Calculated properties

When NaCl-type InSb is calculated with LDA, the elastic stiffness c44 is 7.41 GPa.
When cubic Nb (Im-3m) is calculated with PBE, the elastic stiffness c44 is 19.67 GPa, the νH is 0.414 and the longitudinal wave velocity of the polycrystalline aggregate is 4.999 km s⁻¹. When Nb (Im-3m) is measured, the C44 is 29 GPa (bcc), the Poisson's ratio is 0.38 and the longitudinal speed of sound is 4.92 km/s (polycrystal, 293 K).
When MoSiC2 (P63mc) is calculated with PET-MAD-S 1.6 (machine-learned potential), the elastic stiffness c44 is 72.21 GPa.
We ran rigid-ion Morse (force field) on tetragonal ordered Sr0.5Ca0.5ZrO3 (P4/mmm) and found that its elastic stiffness c44 is 65.51 GPa, its νH is 0.272, its longitudinal wave velocity of the polycrystalline aggregate is 8.147 km s⁻¹, its aggregate shear-wave velocity VS is 4.558 km s⁻¹ and its Debye temperature from elastic wave velocities is 623.8 K.
We ran MACE-MPA-0 (machine-learned potential) on Sc2In2GaN5 (R3m) and found that its elastic stiffness c44 is 83.64 GPa, its νH is 0.271, its longitudinal wave velocity of the polycrystalline aggregate is 6.800 km s⁻¹, its aggregate shear-wave velocity VS is 3.810 km s⁻¹ and its Debye temperature from elastic wave velocities is 555.2 K.
We ran MACE-MPA-0 (machine-learned potential) on rhombohedral ordered Zn0.5Cd0.5GeO3 (R3) and found that its elastic stiffness c44 is 18.55 GPa, its νH is 0.307, its longitudinal wave velocity of the polycrystalline aggregate is 4.964 km s⁻¹, its aggregate shear-wave velocity VS is 2.619 km s⁻¹ and its Debye temperature from elastic wave velocities is 390.2 K.
When Fe2Re (P63/mmc) is calculated with SevenNet-l3i5 (machine-learned potential), the elastic stiffness c44 is 106.9 GPa, the νH is 0.293, the longitudinal wave velocity of the polycrystalline aggregate is 5.550 km s⁻¹, the aggregate shear-wave velocity VS is 3.002 km s⁻¹ and the Debye temperature from elastic wave velocities is 438.7 K.
We ran PBE on Au (Fm-3m) and found that its elastic stiffness c44 is 26.81 GPa, its νH is 0.436, its longitudinal wave velocity of the polycrystalline aggregate is 3.016 km s⁻¹, its aggregate shear-wave velocity VS is 1.014 km s⁻¹ and its Debye temperature from elastic wave velocities is 131.2 K. Experimentally, Au (Fm-3m) has a C44 of 42 GPa (fcc, 298 K), a Poisson's ratio of 0.44 (fcc), a longitudinal speed of sound of 3.24 km/s (polycrystal, 295 K), a transverse speed of sound of 1200 m/s (293 K, hard drawn) and a Debye temperature of 165 K (compiled low-temperature limit).
We ran MEAM (force field) on trigonal PdCo3 (P-3m1) and found that its elastic stiffness c44 is 75.88 GPa.
When trigonal InAlAsBi (P3m1) is calculated with MACE-MPA-0 (machine-learned potential), the elastic stiffness c44 is 12.45 GPa, the νH is 0.374, the longitudinal wave velocity of the polycrystalline aggregate is 3.070 km s⁻¹, the aggregate shear-wave velocity VS is 1.375 km s⁻¹ and the Debye temperature from elastic wave velocities is 147.3 K.
When tetragonal PdCoMn2 (P4/mmm) is calculated with PET-OMat-S (machine-learned potential), the elastic stiffness c44 is 94.07 GPa.
When LiNbO3-type MgTiO3 (R3c) is calculated with rigid-ion Morse (force field), the elastic stiffness c44 is 97.98 GPa, the νH is 0.274, the longitudinal wave velocity of the polycrystalline aggregate is 9.266 km s⁻¹, the aggregate shear-wave velocity VS is 5.171 km s⁻¹ and the Debye temperature from elastic wave velocities is 788.1 K. As measured, MgTiO3 (R-3) has a Debye temperature of 687 K (from elastic constants, from the density and sound velocities measured by Liebermann). As measured, MgTiO3 (ilmenite structure, R-3) has a longitudinal speed of sound of 8.38 km/s (polycrystal) and a transverse speed of sound of 4.49 km/s (polycrystal).
When Sn3Sb4 (P63/m) is calculated with PET-MAD-S 1.6 (machine-learned potential), the elastic stiffness c44 is 6.95 GPa.
When wurtzite InAs (P63mc) is calculated with LDA (remark: doubtful), the elastic stiffness c44 is 21.80 GPa, the νH is 0.317, the empirically estimated Vickers hardness is 3.840 GPa, the longitudinal wave velocity of the polycrystalline aggregate is 4.062 km s⁻¹, the aggregate shear-wave velocity VS is 2.102 km s⁻¹ and the Debye temperature from elastic wave velocities is 232.5 K. When InAs (F-43m) is measured, the Poisson's ratio is 0.282 (isotropic average of measured elastic constants), the Knoop hardness is 381 kgf/mm² (300 K), the longitudinal speed of sound is 4.2 km/s and the transverse speed of sound is 2.35 km/s. When InAs (sphalerite, F-43m) is measured, the Debye temperature is 249 K (0 K).
We ran WC on β′-ZnCu and found that its elastic stiffness c44 is 95.57 GPa and its νH is 0.377. In experiments on it, the C44 is 82.4 GPa (bcc, single crystal, ordered) and the Poisson's ratio is 0.356 (298 K, adiabatic, Hill average of single-crystal elastic constants, ultrasonic).
When tetragonal Ga2InN3 (I-4m2) is calculated with PET-OMat-S (machine-learned potential), the elastic stiffness c44 is 114.0 GPa, the νH is 0.260, the empirically estimated Vickers hardness is 12.65 GPa, the longitudinal wave velocity of the polycrystalline aggregate is 6.427 km s⁻¹, the aggregate shear-wave velocity VS is 3.659 km s⁻¹ and the Debye temperature from elastic wave velocities is 513.6 K.